Simulation summary

vanadium trifluoride (VF3), free-standing 2D crystal | r²SCAN | WF 6.31 eV
Ta2Os (No. 164) | r²SCAN | crystal density 18.52 g/cc | average nearest-neighbor distance 2.741 Å | a-axis lattice constant 4.469 Å | unit cell dimension c 2.862 Å | avg. NN distance at the Ta site (14 neighbors) 2.962 Å
Na6AsPS8 (Pm), -2% uniaxial strain along [001] | HSE | theoretical electronic band gap 3.47 eV
Be2Hg2Se3Te (No. 8) | GGA-PBEsol | avg. NN distance at the Be site (4 neighbors) 2.350 Å
In3Ga4AlAs8 (No. 6) | r²SCAN | shortest center-to-vertex distance in the In coordination polyhedron 2.585 Å | largest In–ligand distance in the first coordination shell 2.638 Å
IrPtGe2Si2 (No. 166), under biaxial strain of +2.4% in the (0001) plane | r²SCAN | DOS near EF (about ±0.2 eV) 0.222 states/eV per atom | average in-plane stress (tensile positive) 4.473 GPa
LaCoGe (No. 129), ferromagnetic (001) sheets with alternating magnetization | r²SCAN (remark: doubtful: it relaxed to a cell whose proportions differ from the given one's by over 8%) | V/N 21.1 Å3/atom [expt.: LaCoGe (P4/nmm): volume 20.60 Å³/atom (diffraction)]
H4CuO2Cl2 (Pmna), at 5 GPa | TASK | largest local magnetic moment (spin contribution) 0.667 μB
SrNi2P2 (I4/mmm), -1.2% biaxial strain in the (110) plane | WC | DOS near EF (about ±0.2 eV) 0.622 states/eV per atom
C2N2S (No. 61), under biaxial strain of +1% in the (100) plane | evGW0@r2SCAN | theoretical minimum direct band gap 7.419 eV
SrSn2Se3 (No. 71), -1.2% uniaxial strain parallel to [010] | r²SCAN | V/N 28.5 Å3/atom
Ni3Cu4 (R3m) | GGA-PBEsol | DOS near EF (about ±0.2 eV) 0.900 states/eV per atom | DOS spin polarization near EF -41.93 % | largest local magnetic moment (spin contribution) 0.456 μB